First-principles data

| formula | space group | system | theory | remark | result | measured |
|---|---|---|---|---|---|---|
| SrMg₂PAs | I4mm | - | r2SCAN | - | cell volume per atom 23.5 Å3/atom | - |
| BaAlZn₂Ga₂ | P3̄m1 | - | r2SCAN | - | cell volume per atom 21.4 Å3/atom | - |
| Mg2CuN2 | C2/m | - | SevenNet-l3i5 (machine-learned potential) | - | E_form -0.33 eV/atom | - |
| PtCoO2 | R-3m | +1.2% biaxial strain in the (0001) plane | v2-sregTM | doubtful: the average over energy may be far from the value at the Fermi level itself, and can even change the other way | DOS near E_F (about ±0.2 eV) 0.119 states/eV per atom | - |
| Ba3Pt3AlZn2In3 | Cm | - | LDA | - | DOS near E_F (about ±0.4 eV) 0.585 states/eV per atom | - |
| CsLiSe | P6̄m2 | - | MACE-MPA-0 (machine-learned potential) | - | cell volume per atom 31.5 Å3/atom | - |
| Hg3Ga3SbAs2Te3 | Cm | - | HSE06 | doubtful: it includes the strain energy of another functional's geometry | E_form -0.26 eV/atom | - |
| WCu | Pmmn | - | rSCAN | doubtful: it includes the strain energy of another functional's geometry | E_form 0.35 eV/atom | - |
| TiCu₂Al | P4/mmm | - | r2SCAN | - | cell volume per atom 13.7 Å3/atom | TiCu2Al (Fm-3m): volume 13.66 Å³/atom (diffraction) |
| Ir₃Rh | Pm3̄m | - | LDA | - | DOS near E_F (about ±0.2 eV) 1.023 states/eV per atom; mean magnitude of the group velocity on the Fermi surface 6.124 10⁵ m/s | - |
| layered LiMoO₂ | R3̄m | at p = 4 GPa | revTPSS | - | DOS near E_F (about ±0.2 eV) 0.242 states/eV per atom; mean magnitude of the group velocity on the Fermi surface 6.543 10⁵ m/s | - |
| D022 TaPt3 | I4/mmm | - | LDA | - | cell volume per atom 15.2 Å3/atom | TaPt3 (Pmmn): volume 15.39 Å³/atom (diffraction) |
| NaInSe₂ | P6̄m2 | - | PBEsol | - | cell volume per atom 25.6 Å3/atom | NaInSe2 (R-3m): volume 23.79 Å³/atom (diffraction) |
| Cs₄Ca₄SbPAs₂ | I4mm | - | r2SCAN | - | ε(0) 11.9 | - |
| YZrZn₂ | Fm3̄m | - | SevenNet-l3i5 (machine-learned potential) | - | B_0 80 GPa | - |
| PdAuZn | I4mm | - | HSE06 | - | lowest optical phonon frequency at Γ (imaginary shown as negative) 100.6 1/cm | - |
| HfTi₂V₆Mn₃ | Immm | - | HSE06 | - | DOS near E_F (about ±0.4 eV) 0.666 states/eV per atom; TiV₂Mn–HfV₂Mn mixing energy (Immm endmembers as reference) 4.285 meV atom⁻¹ | - |
| KAgSe | P6₃/mmc | - | r2SCAN | - | cell volume per atom 27.3 Å3/atom | KAgSe (P4/nmm): volume 25.84 Å³/atom (diffraction) |
| CaTiIr₂ | P4/mmm | - | RPA@r²SCAN | - | E_form -0.59 eV/atom | - |
| In₄SnPb₃ | C222 | - | AM05 | - | E_form 0.01 eV/atom | - |
| TaVWSi₆ | Fmm2 | - | r2SCAN | - | e-ph coupling constant 0.232; electronic mean free path ℓ at room temperature 12.51 nm | - |
| SnPbGe₂Si₈ | P1 | (010)-plane biaxial strain: -1.2% | r2SCAN | - | energy relative to the unstrained structure 3.530 meV atom⁻¹; direction-averaged in-plane stress σ_ip (positive for tension) -2.084 GPa | - |
| AgCoSe₂ | I4̄2d | - | HSE06 | doubtful | E_form -0.28 eV/atom | - |
| CoNi2Al3 | P-3m1 | - | r2SCAN | - | a-axis lattice constant 4.033 Å; c-axis lattice parameter 4.942 Å; mass density 6.136 g/cm^3; average nearest-neighbor distance ⟨d_NN⟩ 2.450 Å | - |